GaAlPAs (R3m) (-1% biaxial strain in the (11-20) plane) was studied in PBEsol (remark: doubtful), where its mean electronic relative permittivity equals 10.40 and its long-wavelength refractive index (mean over directions) equals 3.225.
Within PW91, β-silicon carbide (at 7.5 GPa) is found to have a mean electronic relative permittivity of 6.875, a long-wavelength refractive index (mean over directions) of 2.622 and a birefringence (extraordinary less ordinary index) of 0.000. In experiments on SiC (3C, F-43m) at ambient pressure, the electronic permittivity is 6.52 (index squared extrapolated to zero photon energy, refractive index extrapolation). In experiments on SiC (6-layer polytype, P63mc) at ambient pressure, the size of the birefringence is 0.043 (at 589 nm, Thibault's sodium-light value). In experiments on SiC (cubic, F-43m) at ambient pressure, the refractive index is 2.65 (at 589 nm).